Calculated properties

| Crystal | Symmetry | System | Method | Result | experiment |
|---|---|---|---|---|---|
| TiCoSn | P-62m | lattice fixed to that of ZrCoSn | r²SCAN | density of states within about 0.2 eV of the Fermi level 0.487 states/eV per atom | - |
| Pd6NiBi | P4/mmm | +2% strain along the [001] axis, no transverse cell relaxation | r²SCAN | density of states within about 0.2 eV of the Fermi level 1.015 states/eV per atom; spin polarisation near the Fermi level -52.33 %; largest spin moment on one atom 1.193 μB | - |
| CuCo2Sn2 | Pmma | - | LDA | density of states within about 0.2 eV of the Fermi level 0.770 states/eV per atom; spin polarisation near the Fermi level -6.92 %; largest spin moment on one atom 0.119 μB | - |
| Co (cobalt) | R-3m | - | PBEsol+SOC | density of states within about 0.2 eV of the Fermi level 0.983 states/eV per atom; largest spin moment on one atom 1.623 μB; largest orbital moment on one atom, in size 0.072 μB | Co (P63/mmc): ordered moment 1.71 μB (powder, for Co) |